Computed values

G₀W₀@r²SCAN run on CsAg2AuTe2 (#2), start: r²SCAN finished: lowest direct QP gap from one-shot GW starting from r2SCAN = 1.74 eV, minimum direct gap minus fundamental gap from G0W0 on top of r2SCAN = 0.12 eV
G₀W₀@r²SCAN run on defect chalcopyrite HgAl2Te4, start: r²SCAN finished: lowest direct QP gap from one-shot GW starting from r2SCAN = 2.30 eV, minimum direct gap minus fundamental gap from G0W0 on top of r2SCAN = 0.00 eV
G₀W₀@r²SCAN run on KSbF6 (#225) finished: lowest direct QP gap from one-shot GW starting from r2SCAN = 11.52 eV, minimum direct gap minus fundamental gap from G0W0 on top of r2SCAN = 0.00 eV
G₀W₀@r²SCAN run on Li2BaF4 (#3), start: r²SCAN finished: lowest direct QP gap from one-shot GW starting from r2SCAN = 11.10 eV, minimum direct gap minus fundamental gap from G0W0 on top of r2SCAN = 0.00 eV
G₀W₀@r²SCAN run on β-SrHfS3, start: r²SCAN finished: lowest direct QP gap from one-shot GW starting from r2SCAN = 2.67 eV, minimum direct gap minus fundamental gap from G0W0 on top of r2SCAN = 0.00 eV
G₀W₀@r²SCAN run on Li2SeBr6 (#162) finished: lowest direct QP gap from one-shot GW starting from r2SCAN = 3.74 eV, minimum direct gap minus fundamental gap from G0W0 on top of r2SCAN = 0.05 eV
G₀W₀@r²SCAN run on orthorhombic NaBF4 finished: lowest direct QP gap from one-shot GW starting from r2SCAN = 14.30 eV, minimum direct gap minus fundamental gap from G0W0 on top of r2SCAN = 0.28 eV
G₀W₀@r²SCAN run on Al2SiCN2 (#186) finished: lowest direct QP gap from one-shot GW starting from r2SCAN = 5.72 eV, minimum direct gap minus fundamental gap from G0W0 on top of r2SCAN = 0.63 eV
G₀W₀@r²SCAN run on RbSbF6 (#148) finished: lowest direct QP gap from one-shot GW starting from r2SCAN = 10.54 eV, minimum direct gap minus fundamental gap from G0W0 on top of r2SCAN = 0.03 eV
G₀W₀@r²SCAN run on LaYOSe2 (#11), start: r²SCAN finished: lowest direct QP gap from one-shot GW starting from r2SCAN = 3.45 eV, minimum direct gap minus fundamental gap from G0W0 on top of r2SCAN = 0.00 eV
G₀W₀@r²SCAN run on Tb2O2S (P-3m1) (remark: 4f levels left out) finished: lowest direct QP gap from one-shot GW starting from r2SCAN = 4.94 eV, minimum direct gap minus fundamental gap from G0W0 on top of r2SCAN = 0.15 eV
G₀W₀@r²SCAN run on Na3As (#185), start: r²SCAN finished: lowest direct QP gap from one-shot GW starting from r2SCAN = 1.13 eV, minimum direct gap minus fundamental gap from G0W0 on top of r2SCAN = 0.00 eV
G₀W₀@r²SCAN run on BeCO3 (#82), start: r²SCAN finished: lowest direct QP gap from one-shot GW starting from r2SCAN = 10.22 eV, minimum direct gap minus fundamental gap from G0W0 on top of r2SCAN = 0.24 eV
G₀W₀@r²SCAN run on BaZnOS (#63), start: r²SCAN finished: lowest direct QP gap from one-shot GW starting from r2SCAN = 4.22 eV, minimum direct gap minus fundamental gap from G0W0 on top of r2SCAN = 0.38 eV
G₀W₀@r²SCAN run on ScAlCO (#164), start: r²SCAN finished: lowest direct QP gap from one-shot GW starting from r2SCAN = 2.77 eV, minimum direct gap minus fundamental gap from G0W0 on top of r2SCAN = 1.24 eV
G₀W₀@r²SCAN run on GeP2 (#113) finished: lowest direct QP gap from one-shot GW starting from r2SCAN = 2.13 eV, minimum direct gap minus fundamental gap from G0W0 on top of r2SCAN = 0.35 eV
G₀W₀@r²SCAN run on GaOF (#59) finished: lowest direct QP gap from one-shot GW starting from r2SCAN = 6.17 eV, minimum direct gap minus fundamental gap from G0W0 on top of r2SCAN = 0.00 eV
G₀W₀@r²SCAN run on Cs3Au2N3 (#12), start: r²SCAN finished: lowest direct QP gap from one-shot GW starting from r2SCAN = 3.77 eV, minimum direct gap minus fundamental gap from G0W0 on top of r2SCAN = 0.56 eV
G₀W₀@r²SCAN run on HgPt2I6 (#2), start: r²SCAN finished: lowest direct QP gap from one-shot GW starting from r2SCAN = 2.20 eV, minimum direct gap minus fundamental gap from G0W0 on top of r2SCAN = 0.19 eV
G₀W₀@r²SCAN run on orthorhombic ZnAs finished: lowest direct QP gap from one-shot GW starting from r2SCAN = 1.32 eV, minimum direct gap minus fundamental gap from G0W0 on top of r2SCAN = 0.45 eV
G₀W₀@r²SCAN run on RbBF4 (#216), start: r²SCAN finished: lowest direct QP gap from one-shot GW starting from r2SCAN = 12.45 eV, minimum direct gap minus fundamental gap from G0W0 on top of r2SCAN = 0.00 eV
G₀W₀@r²SCAN run on BPO4 (#13) finished: lowest direct QP gap from one-shot GW starting from r2SCAN = 11.10 eV, minimum direct gap minus fundamental gap from G0W0 on top of r2SCAN = 0.08 eV
G₀W₀@r²SCAN run on KBeSb (#194), start: r²SCAN finished: lowest direct QP gap from one-shot GW starting from r2SCAN = 2.11 eV, minimum direct gap minus fundamental gap from G0W0 on top of r2SCAN = 0.29 eV
G₀W₀@r²SCAN run on orthorhombic InS, start: r²SCAN finished: lowest direct QP gap from one-shot GW starting from r2SCAN = 2.51 eV, minimum direct gap minus fundamental gap from G0W0 on top of r2SCAN = 0.61 eV [experiment: smallest direct gap 2.58 eV (orthorhombic, single crystal, 10 K, optical absorption)]